Calculated properties

PBE gives zinc silicon nitride (R3m, rhombohedral) a hole mass (harmonic mean over directions) of 0.528 m_e, a shear modulus (Hill average) of 90.27 GPa, a Young's modulus (Hill average) of 229.6 GPa, an elastic constant C11 of 313.4 GPa and an elastic constant C12 of 109.8 GPa.

PBEsol predicts that Ba2NiMoSe6 (Fm-3m) (at 3 GPa) has a lattice constant a of 9.725 Å, a density of 6.522 g/cm³, a mean distance to the nearest neighbour of 2.598 Å, a shortest distance from Mo to its first shell of neighbours of 2.489 Å, a longest distance from Mo to its first shell of neighbours of 2.489 Å and a change in volume of -3.800 %.

r2SCAN predicts that Al₃Cu₂ (P3̄m1, trigonal) has a calculated band gap of 0.0 eV.

SevenNet-l3i5 (machine-learned potential) gives ordered ZnSe₀.₅Te₀.₅ (P3m1, trigonal) (uniaxially strained by +3% along [0001], zero transverse strain) a lowest optical phonon at the zone centre (negative if imaginary) of 49.95 cm⁻¹.

When GeFe2O4 (Fd-3m) is measured, the ordered moment is 3 μB (for Fe, give or take 0.1, in a non-coplanar order with six propagation vectors, by neutron diffraction, on a single crystal). HSE06 gives spinel GeFe₂O₄ (external pressure of 6 GPa) a largest spin moment on one atom of 3.473 μB.

PBEsol predicts that calcium bromide chloride (P2/m, monoclinic) ((001) biaxial strain, ε = -2.4%) has a static permittivity of 7.

PBE predicts that Ir₂CoNi₅Si₈ (Pm, monoclinic) (external pressure of 6 GPa) has a longest distance from Co to its first shell of neighbours of 2.815 Å and a change in volume of -3.061 %.

PBEsol predicts that TiSiO4 (Cmmm) (+0.75% biaxial strain in the (001) plane) has an energy relative to the unstrained cell of 1.228 meV/atom and a mean in-plane stress, positive in tension of 3.274 GPa.

PBEsol gives LaTi₂BiO₆ (R32, rhombohedral) ((0001) biaxial strain, ε = +1.6%) a density of states within about 0.2 eV of the Fermi level of 0.352 states/eV per atom, an energy relative to the unstrained cell of 4.605 meV/atom and a mean in-plane stress, positive in tension of 4.301 GPa.

SevenNet-0 (machine-learned potential) predicts that Ba3HfZr2O9 (Cmmm) has a volume of 15 Å³/atom.

PBE predicts that YSc₂InN₄ (C2/m, monoclinic) (remark: doubtful: it includes the strain energy of another functional's geometry) has an energy of formation of -1.3 eV/atom.

Measurements on unstrained ZnO (P63mc) find a Young's modulus of 122 GPa (single crystal). Measurements on unstrained ZnO (zincite, P63mc) find a shear modulus of 46.3 GPa (298 K, isotropic average, constant electric field). PET-OMat-S (machine-learned potential) predicts that zinc oxide (R3̄m, rhombohedral) (in the NiO lattice) has a shear modulus (Hill average) of 71.50 GPa, a Young's modulus (Hill average) of 194.1 GPa, an elastic constant C11 of 321.4 GPa, an elastic constant C12 of 178.5 GPa, an elastic constant C13 of 180.2 GPa and an elastic constant C33 of 320.4 GPa.